DFT results

With DFT-PBE, we obtain for hexagonal HfSi2C3 (P63mc, no. 186) (on the lattice of TiSi2C3) a calculated smallest direct gap of 0.920 eV.

With HSE06@PBE, we obtain for monoclinic GeSi2N4 (P21/m, no. 11) a calculated smallest direct gap of 5.428 eV.

Calculations on monoclinic Cu2InAlO4 (C2/m, no. 12) (-0.5% biaxial strain in the (001) plane) with hybrid DFT (HSE06) yield a calculated smallest direct gap of 2.682 eV.

Calculations on β-Ge3N4 (P63/m) with DFT (LDA) yield a calculated smallest direct gap of 2.758 eV.

With HSE06@PBE, we obtain for trigonal GaAlN2 (P3m1, no. 156) (+1% biaxial strain in the (0001) plane) a calculated smallest direct gap of 3.480 eV.

Calculations on orthorhombic Ga3Al2AsSb4 (Imm2, no. 44) with DFT (r2SCAN) yield a calculated smallest direct gap of 0.826 eV.

Calculations on 2H-indium arsenide (at 3 GPa) with PBEsol0 yield a calculated smallest direct gap of 0.816 eV. As measured, InAs (wurtzite, P63mc) has a band gap of 0.48 eV (nanostructure, 10 K, polarized photocurrent spectroscopy).

With DFT (LDA), we obtain for tetragonal tantalum nitride (TaN) (I41md, no. 109) (-1.5% biaxial strain in the (110) plane) a calculated smallest direct gap of 0.742 eV.

With DFT (r2SCAN), we obtain for monoclinic Sn3SiO8 (C2/m, no. 12) (+1% biaxial strain in the (001) plane) a calculated smallest direct gap of 1.977 eV.

Calculations on tetragonal RbLiMgF4 (P4/mmm, no. 123) (at 2 GPa) with HSE06@PBE yield a calculated smallest direct gap of 8.002 eV.

Calculations on half-Heusler yttrium platinum antimonide (-2% biaxial strain in the (001) plane) with DFT-PBEsol yield a calculated smallest direct gap of 0.430 eV. In the lab, unstrained YPtSb (F-43m) shows a band gap of 0.16 eV (high-temperature resistivity).

With PBE0, we obtain for monoclinic LiBSe2 (Cm, no. 8) (remark: doubtful: the step to a band edge, which was taken from another method's bands, may not hold here) a calculated smallest direct gap of 1.865 eV.

With DFT (LDA), we obtain for monoclinic SnPtS4 (P2/m, no. 10) a calculated smallest direct gap of 0.975 eV.

With hybrid DFT (HSE06), we obtain for a two-dimensional structure of platinum dioxide (PtO2) a calculated smallest direct gap of 3.879 eV.

Calculations on Na2CaH2Cl2 (P4/mmm) with HSE06@PBE yield a calculated smallest direct gap of 3.837 eV.

With DFT-PBE, we obtain for spinel magnesium scandium sulfide a calculated smallest direct gap of 1.559 eV. In the lab, MgSc2S4 (Fd-3m) shows a band gap of 3.0 eV (powder, 300 K, optical).

With HSE06@PBE, we obtain for zinc-blende GaN (F-43m) a calculated smallest direct gap of 3.030 eV. As measured, GaN (F-43m) has a band gap of 3.27 eV (zinc-blende, approximate value).

Calculations on BaSrTi2O6 (P4/mmm) (+1.5% uniaxial strain along [001], other dimensions held) with DFT-PBE yield a calculated smallest direct gap of 1.967 eV. As measured, BaSrTi2O6 (alloy, Pm-3m) has a smallest direct gap of 3.96 eV (film, optical transmittance).

Calculations on Sn3SeTe2 (P-3m1) with PBE0 (remark: doubtful: the step to a band edge, which was taken from another method's bands, may not hold here) yield a calculated smallest direct gap of 0.285 eV.

Calculations on rhombohedral Al2SeS (R3m, no. 160) (at 4.5 GPa) with DFT (LDA) yield a calculated smallest direct gap of 2.271 eV.

Calculations on rock-salt LiCl (Fm-3m) with HSE06@PBE yield a calculated smallest direct gap of 7.801 eV. In the lab, it shows a band gap of 9.4 eV (rock salt, mostly low-temperature values).

With mBJ, we obtain for monoclinic Zr3Hf2O10 (C2/m, no. 12) a calculated smallest direct gap of 5.024 eV.

Calculations on tetragonal ZrHfSe4 (P-4m2, no. 115) with HSE06@PBE yield a calculated smallest direct gap of 1.203 eV.

Calculations on MgZnSSe (Pmm2) with HSE06@PBE yield a calculated smallest direct gap of 2.951 eV.